In experiments on WS2 (P63/mmc), the volume is 17.68 Å³/atom (diffraction). vdW-DF3-opt1 predicts that 2H-WS2 has a volume per atom of 17.8 Å³ per atom. DFT (PBEsol) gives PdIn (space group #221) a volume per atom of 17.1 Å³ per atom.